YSc₂N₃ (Immm), (001) surface, t_film = 9.8 Å | DFT-r2SCAN | surface energy γ 3.04 J/m2
Ta₃WMo₂ (Amm2), Ag_Mo center (14-fold site), doped with 12.5% silver | DFT-PBE | DOS near E_F (about ±0.4 eV) 0.762 states/eV per atom
FeMnSSe (R3m), (112̄0) surface, t_film = 3.5 Å | WC (remark: doubtful) | DOS near E_F (about ±0.2 eV) 0.701 states/eV per atom | near-E_F spin polarization -23.28 %
Pb3SnO4 (Pmm2), sheet, 1 layer | rev-vdW-DF2 | E_form -1.23 eV/atom
Ga3AlN2As2 (Cmm2), neutral N-on-As antisite, 32-atom cell | PBE+D3(BJ) | DOS near E_F (about ±0.4 eV) 0.099 states/eV per atom
Sn₂Si₃CGe₄ (Cm) | DFT-PBE | lowest Γ-point phonon frequency excluding acoustic modes (imaginary reported as negative) 43.42 cm^-1
ilmenite-type LiNbO₃ (R3̄) | DFT (LDA) | average volume per atom 10.6 A^3/atom [lab value: volume = 11.26 Å³/atom (diffraction)]
NiAl3 (C2/m) | DFT (LDA) | DOS near E_F (about ±0.4 eV) 0.357 states/eV per atom
WMoSeTe3 (P3m1), I substituting for Te (site 2 of 3), 1 in 12 | rev-vdW-DF2 | theoretical largest spacing between adjacent energy levels near the Fermi level 0.387 eV | theoretical E_LUMO − E_HOMO 0.000 eV
NbVMoO₈ (Cm) | DFT-r2SCAN | unit cell dimension a 20.01 Å | b-axis length 3.729 Å | lattice parameter β (conventional cell) 90.59 degrees
In4Se3S (C2/m), sheet, 2 layers | PBE+D3(BJ) | theoretical lowest direct bandgap 1.212 eV
Ba₂ZrSnO₆ (P4/mmm), V_O⁰ center (next to 2 Zr), 30-site supercell | DFT-PBEsol | mean outward NN displacement Δr around the defect 0.055 Å | largest displacement magnitude among host-lattice atoms 0.157 Å
Pb₅S₂Se₂Te (R3̄m), (112̄0) surface, t_film = 6.5 Å | DFT-PBE (remark: doubtful: it includes the strain energy of another functional's geometry) | surface energy γ 0.48 J/m2
LiAuO (Cmme) | DFT-PBEsol | theoretical largest spacing between adjacent energy levels near the Fermi level 1.143 eV | theoretical E_LUMO − E_HOMO 1.143 eV
face-centered cubic Li | DFT-PBEsol | bulk modulus 14 GPa [lab value: Li (phase not stated): bulk modulus = 12 GPa (195 K, cubic, from single-crystal elastic constants)]
GaAlP₂ (P3m1), (112̄0) surface, t_film = 7.8 Å | DFT-PBE | surface energy γ 0.72 J/m2